Q: What does LDA give for AgNaCl2 [P-3m1]?
A: The electron effective mass m* is 0.37 m_0.

Q: What does GFN1-xTB (tight binding) give for Al3PAs2 [Imm2] (+2% [010] uniaxial strain)?
A: The mean atomic volume is 21.7 Å^3/atom.

Q: What does PBE0 give for ordered Ga0.25Al0.75N [Cm]?
A: The calculated lowest direct bandgap is 5.639 eV.
Experimentally, Ga0.25Al0.75N (alloy, wurtzite, P63mc) has a band gap of 5.25 eV (film, 300 K, deep-UV photoluminescence).

Q: What does SevenNet-l3i5 (machine-learned potential) give for AlIn3Sc2N6 [Pm] (+2% strain along the [100] axis, no transverse cell relaxation)?
A: The strain-induced change in total energy is 3.883 meV atom⁻¹ and the uniaxial stress (tension positive) is 3.141 GPa.

Q: What does r2SCAN give for In6P5As [C222] (+1.2% (001) biaxial strain)?
A: The electron effective mass m* is 0.06 m_0.

Task: estimate the PBEsol result for Cu3As [P63/mmc].
Answer: density ρ 8.181 g/cm^3, average nearest-neighbor distance 2.393 angstrom, cell parameter a 4.135 angstrom, unit-cell edge length c 7.279 angstrom and average Cu-site bond length (first coordination sphere) 2.622 angstrom
In experiments on Cu3As (hexagonal), the density is 8 g/cm³.

Q: What does LDA give for ordered In0.5Ga0.5N [P3m1] (P = 6 GPa)?
A: The mean atomic volume is 12.7 Å^3/atom.

Task: estimate the WC result for ordered Mg0.25Cd0.5Hg0.25Te [Cm].
Answer: mean atomic volume 34.4 Å^3/atom

Task: estimate the PBE result for Ba2FeNbO6 [P4/mmm].
Answer: D(E) averaged from about 0.2 eV below to about 0.2 eV above E_F 0.253 states/eV per atom, degree of spin polarisation around E_F -45.04 % and maximum local spin moment 3.318 μB

Q: What does GW (G0W0 from PBE) give for ordered In1.5Ga0.5O3 [R3]?
A: The calculated bandgap is 2.18 eV.

Task: estimate the HSEsol result for stannite-type SnZnCu2Se4 (+1.5% (100) biaxial strain).
Answer: calculated lowest direct bandgap 0.332 eV
When unstrained SnZnCu2Se4 (I-4) is measured, the band gap is 1.05 eV (single crystal, electrolyte electroreflectance).

Q: What does PBE give for Al2LaGe2 [P-3m1]?
A: The ΔH_f is -0.47 eV per atom.

Q: What does PBE give for ZnAuMn2 [P4/mmm] (-2.25% strain along the [001] axis, no transverse cell relaxation)?
A: The D(E) averaged from about 0.4 eV below to about 0.4 eV above E_F is 0.681 states/eV per atom, the maximum local spin moment is 3.549 μB, the strain-induced change in total energy is 3.530 meV atom⁻¹ and the uniaxial stress (tension positive) is -3.135 GPa.

Q: What does GFN1-xTB (tight binding) give for B2NP [R3m]?
A: The orientationally averaged effective hole mass (harmonic average) is 0.321 m_0, the Voigt–Reuss–Hill shear modulus is 170.8 GPa, the VRH Young's modulus is 404.6 GPa, the elastic constant C11 is 412.3 GPa and the elastic constant C12 is 83.89 GPa.

Q: What does HSE06 give for InAl2P3 [P3m1]?
A: The calculated bandgap is 2.00 eV.

Task: estimate the PBEsol result for ordered W0.5Mo0.5O3 [I4/mmm] (P = 2.5 GPa).
Answer: volume change -1.071 %

Q: What does PBE give for Cd2SeTe [R-3m]?
A: The density ρ is 6.900 g/cm^3, the average nearest-neighbor distance is 2.928 angstrom, the cell parameter a is 4.163 angstrom, the unit-cell edge length c is 20.76 angstrom and the Cd-site bond length averaged over the 6 nearest neighbours is 2.963 angstrom.

Q: What does r2SCAN give for ordered Cs0.5Rb0.5H [P4/mmm]?
A: The elastic constant C13 is -1.40 GPa, the elastic constant C33 is 45.98 GPa, the elastic constant C44 is 4.92 GPa, the VRH Poisson's ratio is 0.217, the longitudinal sound velocity v_l (polycrystalline) is 2.805 km/s and the aggregate shear-wave velocity V_S is 1.687 km/s.

Q: What does optB86b-vdW give for Si2CSn [Pmm2] (P = 6 GPa)?
A: The D(E) averaged from about 0.2 eV below to about 0.2 eV above E_F is 0.246 states/eV per atom and the mean Fermi velocity ⟨v_F⟩ is 8.564 10⁵ m/s.

Task: estimate the PBE result for ZnO [F-43m] (-0.5% (111) biaxial strain) (remark: without LO-TO splitting).
Answer: highest-frequency Γ mode without LO–TO splitting 365 cm⁻¹
Experimentally, unstrained ZnO (P63mc) has a highest zone-centre phonon of 551.7 cm⁻¹ (single crystal, 10 K, inelastic neutron scattering).

Q: What does PET-OMAD-S (machine-learned potential) give for C15b Laves phase SnCu4Mg (+0.75% [110] uniaxial strain)?
A: The mean atomic volume is 14.1 Å^3/atom.

Task: estimate the PBEsol result for cubic antiperovskite Ca3NP.
Answer: bulk elastic modulus 68 GPa

Task: estimate the PBEsol result for ZrHfCSe [R3m] (-2.4% (0001) biaxial strain).
Answer: calculated bandgap 0.00 eV

Q: What does PET-OMat-S (machine-learned potential) give for NiPdSi2 [Pmn21]?
A: The mean atomic volume is 13.6 Å^3/atom.